Calculated properties

VFe<sub>2</sub>Al (Fm-3m), uniaxial [001] strain of -1.5%; LDA; average volume per atom 10.9 A^3/atom
Zn<sub>3</sub>Cu<sub>5</sub>O<sub>8</sub> (P4mm); PBE+D3(BJ); average volume per atom 12.2 A^3/atom
MoPtNi (Imm2); PET-OMat-S (machine-learned potential); average volume per atom 13.9 A^3/atom
trigonal Se (P3221), -3.6% biaxial strain in the (10-10) plane; PET-OMat-S+D3(BJ) (machine-learned potential); average volume per atom 24.6 A^3/atom [experimental value: unstrained Se (P3221): volume = 27.10 Å³/atom (diffraction)]
SnHgSeTe (Pmm2), uniaxial [010] strain of +1.5%; rSCAN; average volume per atom 29.3 A^3/atom
SrAgBi (P6<sub>3</sub>/mmc); GGA-PBE; average volume per atom 31.0 A^3/atom [experimental value: volume = 29.10 Å³/atom (diffraction)]
BiGaSeTe<sub>2</sub> (R3m); PBE+D3(BJ); average volume per atom 28.2 A^3/atom
Ge3Si (Cm); GGA-PBEsol; average volume per atom 22.2 A^3/atom
V<sub>5</sub>CN<sub>4</sub> (R-3m), pressure: 6 GPa; GGA-PBEsol; average volume per atom 8.4 A^3/atom
In<sub>2</sub>Ga<sub>2</sub>SbBi<sub>3</sub> (Pm); optB88-vdW; average volume per atom 30.3 A^3/atom
BAs (P63/mmc); GGA-PBE; average volume per atom 12.6 A^3/atom [experimental value: BAs (F-43m): volume = 13.63 Å³/atom (diffraction)]
In<sub>2</sub>GaAs<sub>3</sub> (P3m1); PET-OMAD-S (machine-learned potential); average volume per atom 26.4 A^3/atom
GeSSe (Cc), uniaxial [001] strain of -3%; GGA-PBE; average volume per atom 27.2 A^3/atom
4H-ZnS, P63mc before relaxation; PET-OMAD-S (machine-learned potential); average volume per atom 19.2 A^3/atom [experimental value: volume = 19.81 Å³/atom (4-layer polytype, diffraction)]
CdHgZn3Se5 (Imm2); GGA-PBE; average volume per atom 26.0 A^3/atom
Fe₂In₉Nd (P6/mmm, hexagonal); GGA-PBE; average volume per atom 23.3 A^3/atom